Computed values

DFT-LDA run on AlB₃N₃P (space group Cm), ε_[001] = -0.5%, uniaxial finished: volume = 8.3 Å³ per atom
PBE+U run on FeAl2O4 (space group I41/amd) finished: volume = 10.0 Å³ per atom [experimental value: FeAl2O4 (Fd-3m): volume 9.69 Å³/atom (diffraction)]